Compound & Symmetry & Case & Theory & Remark & Ionization potential (IP) [eV] & experiment \\
\hline
GeSiO4 & P21/c & (001) surface, 4.7 Å film & AM05 & - & 7.81 & - \\
MgCdSSe & Pmc21 & (010) surface, 7.2 Å film & mTASK & - & 6.41 & - \\
SiP & R-3m & sheet, 2 layers & r2SCAN+D3(BJ) & - & 5.54 & - \\
BaCaO2 & #62 & (010) surface, 9.2 Å film & HSE & - & 2.87 & - \\
beta-barium hexafluorozirconate & - & (110) surface, 12.6 Å film & GGA-PBEsol & - & 8.39 & - \\
CdAs2 (cadmium diarsenide) & #14 & (100) surface, 9.6 Å film & r²SCAN & - & 4.36 & - \\
SnSe (tin selenide) & #11 & free-standing 2D crystal, 2 layers & GGA-PBEsol & doubtful: the cells may differ in a second way, such as a distortion that only some of them made, so their differences needn't come from the stated change & 4.49 & SnSe (orthorhombic (GeS-type, Pnma)): ionisation energy 4.92 eV ((100) face, XPS secondary cut-off) \\
KZnP & - & thin (11-20)-oriented layer, about 10 Å thick (on the ordered crystal's own axes), with Rb for the outermost K & HSE & - & 3.79 & - \\
BaCF & C2/m & (010) surface, 6.5 Å film & r2SCAN+rVV10 & - & 4.04 & - \\
NaLiZnTe2 & #156 & (11-20) surface, 8.8 Å film & GGA-PBEsol & - & 4.99 & - \\
MgZn2Se2Te & #8 & (010) surface, 4.2 Å film & GGA-PBEsol & - & 5.81 & - \\
In2Ga2STe3 & R3m & (11-20) surface, 4.1 Å film & GGA-PBEsol & - & 5.16 & - \\